Simulation summary

rVV10 gives In<sub>2</sub>Ge<sub>2</sub>O<sub>5</sub> (space group #164) (remark: without LO-TO splitting) a highest-frequency Γ mode without LO–TO splitting of 463 1/cm.
In the lab, RbI (Fm-3m) shows an electron mass of 0.72 m_e (polaron mass, cyclotron resonance). r2SCAN meta-GGA gives B2 RbI a m<sub>e</sub>* of 0.30 m₀.
PBE+D3(BJ) predicts that WReS<sub>4</sub> (space group #164) has a ΔE<sub>f</sub> of -0.68 eV per atom.
GFN1-xTB (tight binding) predicts that InAlPAs (space group R3m) (+2% biaxial strain in the (0001) plane) has a V/N of 24.2 Å³ per atom.
Stillinger-Weber (force field) gives CdHgTe<sub>2</sub> (space group #156) (-0.5% strain applied along the [11-20] axis) a V/N of 33.8 Å³ per atom.
Experimentally, YBO3 (Cmcm) at ambient pressure has a volume of 10.89 Å³/atom (diffraction). LDA+U gives YBO3 (space group Pnma) (at 3 GPa) a V/N of 10.0 Å³ per atom.
r2SCAN meta-GGA predicts that TaW<sub>2</sub>N<sub>3</sub> (space group #139) (at the lattice parameters of TaNb<sub>2</sub>N<sub>3</sub>) has an avg. NN distance r<sub>NN</sub> of 2.124 Å and an average of the 6 shortest interatomic distances from the W site of 2.245 Å.
DFT (PBEsol) gives wurtzite CdSe (space group #186) (-1% strain applied along the [0001] axis) a strain averaged over the two transverse directions of 0.324 %.
optB86b-vdW predicts that a sheet of Sn3PbO4 (-1.6% uniaxial strain in its plane, at right angles to a shortest lattice vector) has a calculated bandgap energy of 2.73 eV.
DFT-LDA predicts that Hf<sub>2</sub>TaS<sub>5</sub>Se (space group #8) (+3% (001) biaxial strain, out-of-plane dimension fixed) has a density of states within about 0.2 eV of the Fermi energy of 0.332 states/eV per atom.
PBE+D3(BJ) gives CaGa<sub>2</sub> (space group #191) a N(E<sub>F</sub>) of 0.413 states/eV per atom and an average v<sub>F</sub> of 7.669 10⁵ m/s.
HSE06@PBE gives a 2D sheet of MoSSe a calculated bandgap energy of 2.25 eV.
r2SCAN+D3(BJ) gives HfPtSe4 (space group P2/m) a ΔE<sub>f</sub> of -0.91 eV per atom.
DFT (PBEsol) gives Zr<sub>2</sub>Al (space group #140) (-0.8% isotropic strain within the (001) plane) a V/N of 20.3 Å³ per atom.
PBE+D3(BJ) gives NbPtS4 (space group C2/m) a unit-cell parameter a of 12.38 Å, a cell parameter along the b axis of 3.480 Å, a c lattice constant of 5.957 Å, a D<sub>calc</sub> of 6.122 g/cm^3, an avg. NN distance r<sub>NN</sub> of 2.425 Å and a ∠(a, c) of the conventional cell of 118.4 degrees.
r2SCAN meta-GGA gives Sc3InN4 (space group Pm-3m) a V/N of 11.8 Å³ per atom.